DFT results

1. ordered MoTe0.5S1.5, freestanding sheet: GGA-PBEsol valence band maximum below the vacuum level 5.4 eV
2. InGaS3 in R3c, (11-20) surface, 6.4 Å film: GGA-PBEsol valence band maximum below the vacuum level 6.2 eV
3. GeSi2C2Sn (1 0 0) surface in I-4m2, #119, 3.5 Å thick film: GGA-PBEsol valence band maximum below the vacuum level 3.8 eV
4. ordered Sn0.5Ge0.5O2 (1 0 0) surface in P-421m, #113, 9.2 Å thick film: HSE06@PBE valence band maximum below the vacuum level 9.4 eV
5. rock salt SnTe (0 0 1) surface, 6.3 Å thick film: r²SCAN valence band maximum below the vacuum level 4.1 eV
6. LiBiCl4 in C2/m, sheet, 1 layer: HSE valence band maximum below the vacuum level 8.2 eV
7. In2AlN3 (1 0 0) surface in Cmc21, #36, 10.3 Å thick film: HSE06@PBE valence band maximum below the vacuum level 6.0 eV
8. Al2CTe (11-20) surface in R3m, #160, 9.1 Å thick film: GGA-PBE valence band maximum below the vacuum level 4.4 eV
9. ordered PbS0.5Se0.5 (11-20) surface in P3m1, #156, 6.3 Å thick film: DFT-LDA valence band maximum below the vacuum level 4.8 eV
10. InGaSeTe in P3m1, #156, freestanding sheet, layer number N = 1: HSE06@PBE (remark: doubtful) valence band maximum below the vacuum level 5.2 eV
11. YSeH (11-20) surface in P-6m2, #187, 9.5 Å thick film: LAK valence band maximum below the vacuum level 5.1 eV
12. BiOBr, tin replacing bismuth in a sheet, 1/8 substitution: GGA-PBEsol (remark: doubtful) valence band maximum below the vacuum level 6.0 eV
13. HfZrS2Se2 in Cm, #8, freestanding sheet, layer number N = 1: DFT-LDA (remark: doubtful) valence band maximum below the vacuum level 6.0 eV
14. NiGa2S4 in P-3m1, #164, freestanding sheet, layer number N = 1: r2SCAN+D3(BJ) (remark: not the ground state) valence band maximum below the vacuum level 4.8 eV
15. BiIr2NbS8, freestanding sheet: r²SCAN (remark: doubtful) valence band maximum below the vacuum level 6.1 eV
16. GeO2, thin film exposing the (001) face, thickness ~7 Å, Sn replacing the outermost Ge atoms: r²SCAN valence band maximum below the vacuum level 5.9 eV
17. zinc-blende AlAs in F-43m, (110) surface, 14.2 Å film: GGA-PBEsol valence band maximum below the vacuum level 5.3 eV; vs experimental value: AlAs (F-43m): ionisation energy = 6 eV
18. orthorhombic SnS (0 1 0) surface in Pnma, #62, 4.0 Å thick film: GGA-PBE valence band maximum below the vacuum level 5.1 eV; vs experimental value: SnS (Pnma): ionisation energy = 4.71 eV (single crystal, 300 K, XPS)
19. monoclinic Ag2CO3 (0 0 1) surface, 9.8 Å thick film: GGA-PBE valence band maximum below the vacuum level 6.2 eV
20. Tl2ClBr in R-3m, (11-20) surface, 6.8 Å film: HSE valence band maximum below the vacuum level 5.8 eV
21. MgPbS2 in Pmmn, (010) surface, 17.1 Å film: HSE06@PBE valence band maximum below the vacuum level 5.0 eV
22. As4S2OSe3, freestanding sheet: HSE06@PBE (remark: doubtful) valence band maximum below the vacuum level 5.6 eV
23. AlBr3 in C2/m, #12, freestanding sheet, 2-layer slab: r2SCAN+rVV10 valence band maximum below the vacuum level 7.3 eV
24. InGaSSe in R3m, #160, freestanding sheet, 2-layer slab: rSCAN (remark: doubtful) valence band maximum below the vacuum level 6.1 eV
25. TiO2 (0 1 0) surface in Pnma, #62, 3.8 Å thick film: HSE valence band maximum below the vacuum level 8.9 eV; vs experimental value: TiO2 (anatase, I41/amd): ionisation energy = 7.3 eV (valence band maximum relative to vacuum)
26. YAlInN3 in P3m1, (11-20) surface, 4.8 Å film: r2SCAN0 valence band maximum below the vacuum level 4.6 eV
27. RbBiO2 (0 0 1) surface in C2/c, #15, 12.6 Å thick film: r2SCAN+D3(BJ) valence band maximum below the vacuum level 4.5 eV
28. zinc blende ZnSe (1 1 0) surface in F-43m, #216, 7.9 Å thick film: GGA-PBE valence band maximum below the vacuum level 5.6 eV; vs experimental value: ionisation energy = 6.82 eV ((110) face)
29. α-KHF2 (1 0 0) surface, 10.9 Å thick film: r²SCAN valence band maximum below the vacuum level 8.7 eV
30. ordered HgS0.5Se0.5 (11-20) surface in P3m1, #156, 6.4 Å thick film: GGA-PBE valence band maximum below the vacuum level 5.6 eV
31. PbSO3 (0 0 1) surface in Pnma, #62, 13.5 Å thick film: DFT-LDA valence band maximum below the vacuum level 6.3 eV
32. α-Ga2O3 (0001) surface, 4.5 Å thick film: DFT-LDA valence band maximum below the vacuum level 6.5 eV